DFT results

| compound | symmetry | system | theory | remark | result | experimental value |
|---|---|---|---|---|---|---|
| CsLaIn2I6 | R3 | (0001) in-plane biaxial strain of +1.6%, no out-of-plane cell relaxation | r2SCAN | without LO-TO splitting | maximum zone-center phonon frequency (no LO-TO splitting) 124 1/cm | - |
| CsTiO6Cl | P312 | - | r²SCAN+D3(BJ)-ATM | - | lowest optical-branch frequency at the BZ center (negative for an imaginary mode) 58.15 1/cm; average ε_∞ 3.620; zero-frequency electronic refractive index (directional average) 1.903 | - |
| Na2OsZnC6N6 | Fm-3m | - | r2SCAN | - | theoretical density 2.558 g/cm3; nearest-neighbor distance averaged over all atoms 1.610 Å; a-axis lattice constant 10.59 Å; avg. NN distance at the Na site (24 neighbors) 3.791 Å | - |
| InSeF | C2/m | - | rSCAN | - | electron effective mass m* 0.25 m_0 | - |
| MoV2TaC4 | Pmm2 | - | PBEsol | - | elastic Debye temperature θ_D 754.4 K | - |
| Cd2HgZnSe3S | Pmm2 | (001) in-plane biaxial strain of +2.4%, no out-of-plane cell relaxation | r2SCAN | - | calculated E_g (direct) 0.580 eV | - |
| chalcopyrite copper indium sulfide | - | under biaxial strain of -3% in the (001) plane | SOGGA | - | cell volume per atom 20.1 Å3/atom | unstrained CuInS2 (I-42d): volume = 21.22 Å³/atom (diffraction) |
| Mg2Ru3In | Cmmm | - | BEEF-vdW | - | electronic density of states near the Fermi level (within about 0.2 eV) 1.493 states/eV per atom | - |
| YSc2AlN4 | Cmmm | under biaxial strain of +3.6% in the (010) plane | HSE06 | - | calculated band gap E_g 1.28 eV | - |
| V2Sn | I4/mmm | - | r2SCAN | - | electronic density of states near the Fermi level (within about 0.2 eV) 0.637 states/eV per atom; ⟨v_F⟩ 3.373 10⁵ m/s | - |
| Ta3Te4 | P63/m | - | r2SCAN | - | theoretical density 9.556 g/cm3; nearest-neighbor distance averaged over all atoms 2.809 Å; a-axis lattice constant 10.78 Å; lattice parameter c 3.636 Å; avg. NN distance at the Ta site (8 neighbors) 2.879 Å | - |
| Ca2SF2 | P-3m1 | sheared by +1.5% between the [0001] and [1-100] axes | r2SCAN | - | calculated E_g (direct) 4.035 eV | - |
| CdZn3S3Se | R3m | sheared by +1.5% between the [0001] and [11-20] axes | HSE06 | - | lowest optical-branch frequency at the BZ center (negative for an imaginary mode) 43.42 1/cm | - |
| SnSi2Ge3 | I-4m2 | +2% strain applied along the [001] axis | GFN1-xTB (tight binding) | - | cell volume per atom 24.7 Å3/atom | - |
| As4Se3 | R-3m | at 1.5 GPa | r²SCAN+D3(BJ) | - | a-axis lattice constant 3.742 Å; lattice parameter c 37.95 Å; theoretical density 5.810 g/cm3; nearest-neighbor distance averaged over all atoms 2.602 Å; d_min(As–first shell) 2.518 Å; longest As–neighbour distance in the first coordination sphere 2.769 Å | - |
| wurtzite zinc sulfide | - | -4.5% strain applied along the [1-100] axis | r2SCAN | - | E_strained − E_unstrained 12.10 meV atom⁻¹; σ (uniaxial, tension positive) -4.246 GPa | - |